| Crystal | Symmetry | Functional | Volume [Å³ per atom] | expt. |
|---|---|---|---|---|
| TiAu4 | I4/m | PET-OMat-S (machine-learned potential) | 17.3 | - |
| Ti3NiAgAl | I4/mmm | PBEsol | 15.0 | - |
| tetragonal LaRuIrP₂ | P4/nmm | r²SCAN | 17.0 | - |
| hexagonal Sc₂As | P6̄2m | PBEsol | 19.3 | - |
| rhombohedral CaMg₃O₈ | R3̄ | r²SCAN | 10.2 | - |
| NbNi2Al3 | P4/mmm | PBEsol | 13.2 | - |
| B4TeSe3S4 | P1 | HSE06+D3 | 25.6 | - |
| orthorhombic Cr₂B | - | r²SCAN | 9.2 | Cr2B (I4/mcm): volume = 9.67 Å³/atom (diffraction) |